formula, space group, system, method, remark, cell volume per atom [A^3/atom], measured
NbPt2Cu, P4/mmm, -, HISS, -, 15, -
tetragonal Ta3Cu2, #139, -, PBEsol, -, 15, -
orthorhombic Sr2OIBr, #46, under biaxial strain of +1.5% in the (100) plane, PBEsol, -, 29, -
tetragonal rubidium azide, #123, -, MS0, -, 20, -
monoclinic Li2Sc2STe3, #5, -, PBEsol, -, 30, -
LiHfRhSi, F-43m, -, LDA, -, 14, -
tetragonal HfFePt2, #123, -, HISS, doubtful, 16, -
CdLaZnIn2, I4mm, -, vdW-DF3-opt1, -, 24, -
orthorhombic Hf3ZrTi2Au3Cu3, #35, -, r2SCAN, -, 17, -
trigonal TiPtS2Se2, #164, P = 6 GPa, rVV10, -, 19, -
cubic Ta3Hg, #223, -, HSE06, -, 18, -
1T-HfSe2, P-3m1, +1.6% uniaxial strain along [1-100], HSE06+D3, -, 26, -
MgCdNb2S7, C2, -, MS1, -, 26, -
monoclinic In3GaP3As, #8, -, MACE-MPA-0 (machine-learned potential), -, 26, -
tetragonal ZrWFe2, #123, -, r2SCAN, -, 15, -
tetragonal Sc2CoAg, #123, P = 6 GPa, r2SCAN, -, 17, -
monoclinic K3PbSe3, #12, -, PET-MAD-S 1.6 (machine-learned potential), -, 36, -
tetragonal HfTiSi, #139, -, r2SCAN, -, 17, -
orthorhombic MgRuGa, #63, -, WC, -, 16, -
cubic silicon, #206, under biaxial strain of +1% in the (111) plane, r2SCAN, -, 19, unstrained Si (Ia-3): volume = 18.26 Å³/atom (diffraction)
α-bismuth telluride, -, +1.5% [11-20] uniaxial strain, SevenNet-l3i5+D3(BJ) (machine-learned potential), -, 34, unstrained Bi2Te3 (R-3m): volume = 33.95 Å³/atom (diffraction)
MoSi2-type AlAu2, -, -, PBEsol, -, 16, -
tetragonal MgHg4STe4, #119, under biaxial strain of -1.5% in the (001) plane, MACE-MPA-0 (machine-learned potential), -, 34, -
triclinic Cu2HgGeTeSSe2, #1, -, r2SCAN, -, 24, -
rhombohedral Ca2LaTaO6, #148, under biaxial strain of -0.8% in the (0001) plane, r2SCAN, -, 14, -
hexagonal CsNaS, #187, -, r2SCAN, -, 32, CsNaS (P4/nmm): volume = 30.43 Å³/atom (diffraction)
marcasite-type ruthenium diantimonide, #58, -, PET-OMAD-S (machine-learned potential), -, 21, volume = 21.05 Å³/atom (diffraction)
monoclinic ZrW2N3, #8, -, r2SCAN, -, 11, -
tetragonal Au3Ag, #139, -, HISS, -, 18, -
wurtzite indium nitride, -, -, r2SCAN, -, 16, volume = 15.39 Å³/atom (diffraction)
monoclinic HfZr2N, #5, +0.5% [100] uniaxial strain, MACE-MPA-0 (machine-learned potential), -, 18, -
monoclinic MgCd2BeTe4, #6, -, r²SCAN+D4, -, 31, -